Computed values

According to HSE06 hybrid DFT, ZnYAsO (P4/nmm) has a computed minimum direct energy gap of 1.81 eV and a computed E_g^SOC of 1.71 eV. When it is measured, the band gap is 1.9 eV (optical). According to r2SCAN+D4, RhAs2 (rhodium diarsenide) (P-1) has a theoretical density of 7.67 g/cm³, a formation energy with respect to competing phases of 336 meV/atom and a total DOS at the Fermi energy of 0.17 per eV per atom. Measurements on RhAs2 (CoSb2 type, P21/c) find a density of 8.09 g/cm³ (pycnometry).